First-principles data

Cd3PbSe2Te2 in #6, neutral vacancy on the tellurium sublattice (next to 4 Cd), 32-atom cell / HSE06 / computed maximum bandgap in the neighbourhood of the Fermi energy 1.387 eV / computed gap between the highest occupied and lowest unoccupied levels 1.387 eV
pyroxene-type GaBiO3 / PBEsol0 / computed maximum bandgap in the neighbourhood of the Fermi energy 3.751 eV / computed gap between the highest occupied and lowest unoccupied levels 3.751 eV
GaAl3As2Sb2 in P-4m2, Si substituting for Ga, 1 in 4 / PBEsol / computed maximum bandgap in the neighbourhood of the Fermi energy 0.651 eV / computed gap between the highest occupied and lowest unoccupied levels 0.000 eV
TiZr2HfS8 in #164 / rVV10 / computed maximum bandgap in the neighbourhood of the Fermi energy 0.398 eV / computed gap between the highest occupied and lowest unoccupied levels 0.398 eV
W2Se3Te in #156 / HSE06 / computed maximum bandgap in the neighbourhood of the Fermi energy 0.933 eV / computed gap between the highest occupied and lowest unoccupied levels 0.933 eV
cinnabar (HgS), lead dopant on a mercury site, 1 in 12 / rVV10 / computed maximum bandgap in the neighbourhood of the Fermi energy 0.885 eV / computed gap between the highest occupied and lowest unoccupied levels 0.885 eV [experimental value: undoped HgS (P3221): band gap 2.0 eV]
pyrite-type GeN2 in #205, fluorine dopant on a nitrogen site, 12.5% F / DD-PBE0+SOC / computed maximum bandgap in the neighbourhood of the Fermi energy 3.172 eV / computed gap between the highest occupied and lowest unoccupied levels 3.172 eV
GaNa3I4 in #139, neutral gallium on the sodium site (site 1 of 2), 32-atom cell / PBEsol / computed maximum bandgap in the neighbourhood of the Fermi energy 1.776 eV / computed gap between the highest occupied and lowest unoccupied levels 1.776 eV
Zn3MgS2Te2 in #156, copper dopant on a magnesium site (next to 3 S and 1 Te), 1 in 6 / r2SCAN / computed maximum bandgap in the neighbourhood of the Fermi energy 0.655 eV / computed gap between the highest occupied and lowest unoccupied levels 0.000 eV
YNaP2S6 in #2, neutral vacancy on the phosphorus sublattice (site 1 of 2), 40-atom cell / HSE06 / computed maximum bandgap in the neighbourhood of the Fermi energy 1.343 eV / computed gap between the highest occupied and lowest unoccupied levels 1.343 eV / net spin magnetisation per cell 1 μB / maximum spin magnetic moment on a single atom 0.226 μB
ZnSiPAs in I212121, Ge substituting for As, 1 in 8 / r2SCANh (remark: doubtful: the moment doesn't fit the electron count, so bands are partly filled on this k-mesh) / computed maximum bandgap in the neighbourhood of the Fermi energy 0.953 eV / computed gap between the highest occupied and lowest unoccupied levels 0.000 eV / net spin magnetisation per cell 0.750 μB / maximum spin magnetic moment on a single atom 0.171 μB
Al2In2PSb3 in #115 / PBEsol+D3 / computed maximum bandgap in the neighbourhood of the Fermi energy 0.438 eV / computed gap between the highest occupied and lowest unoccupied levels 0.438 eV
AlSc7N8 in #47, neutral vacancy on the nitrogen sublattice (site 4 of 4), 32-atom cell / r2SCAN / computed maximum bandgap in the neighbourhood of the Fermi energy 0.308 eV / computed gap between the highest occupied and lowest unoccupied levels 0.000 eV
Be4RbAs3 in #123 / PBE0 / computed maximum bandgap in the neighbourhood of the Fermi energy 1.688 eV / computed gap between the highest occupied and lowest unoccupied levels 1.688 eV
Al2In3N3P2 in #8, neutral vacancy on the indium sublattice (site 2 of 3), 30-atom cell / r2SCAN+D3(BJ)-ATM / computed maximum bandgap in the neighbourhood of the Fermi energy 0.896 eV / computed gap between the highest occupied and lowest unoccupied levels 0.000 eV
Cu2ZnSnSe4 in I-42m / HSE06 (remark: doubtful) / computed maximum bandgap in the neighbourhood of the Fermi energy 0.640 eV [experimental value: Cu2ZnSnSe4 (kesterite): band gap 1.0 eV (direct)]
two-layer pseudowollastonite (CaSiO3) in C2/c, Zn substituting for Si (site 2 of 2), 1 in 6 / HSE06 / computed maximum bandgap in the neighbourhood of the Fermi energy 3.345 eV / computed gap between the highest occupied and lowest unoccupied levels 2.566 eV / net spin magnetisation per cell 2 μB / maximum spin magnetic moment on a single atom 0.820 μB
LiNbO3-type TiMgO3 / r2SCAN / computed maximum bandgap in the neighbourhood of the Fermi energy 3.892 eV / computed gap between the highest occupied and lowest unoccupied levels 3.892 eV [experimental value: TiMgO3 (R-3): band gap 3.7 eV (298 K)]
Ga3In3PSb5 in #8 / HSE06 / computed maximum bandgap in the neighbourhood of the Fermi energy 0.467 eV / computed gap between the highest occupied and lowest unoccupied levels 0.467 eV
LiCrBr4, neutral Cr-on-Li antisite in a sheet, 36-atom cell / HISS (remark: doubtful) / computed maximum bandgap in the neighbourhood of the Fermi energy 1.183 eV
TlAgNa2F6 in #146, neutral vacancy on the thallium sublattice, 40-atom cell / HSE06 / computed maximum bandgap in the neighbourhood of the Fermi energy 2.097 eV / computed gap between the highest occupied and lowest unoccupied levels 2.097 eV / net spin magnetisation per cell 3 μB / maximum spin magnetic moment on a single atom 0.606 μB
In2CaO4 in #63, neutral vacancy on the oxygen sublattice (next to 2 Ca and 3 In), 28-atom cell / DD-RSH-CAM (remark: doubtful) / computed maximum bandgap in the neighbourhood of the Fermi energy 2.267 eV [experimental value: undoped In2CaO4 (orthorhombic, Pnma): band gap 3.88 eV (powder, diffuse reflectance)]
stannite SnCdAg2Se4 / B1WC / computed maximum bandgap in the neighbourhood of the Fermi energy 0.770 eV / computed gap between the highest occupied and lowest unoccupied levels 0.770 eV
Sr4Te3 in R-3m, neutral Te vacancy (site 2 of 2), 28-atom cell / LDA / computed maximum bandgap in the neighbourhood of the Fermi energy 0.206 eV / computed gap between the highest occupied and lowest unoccupied levels 0.000 eV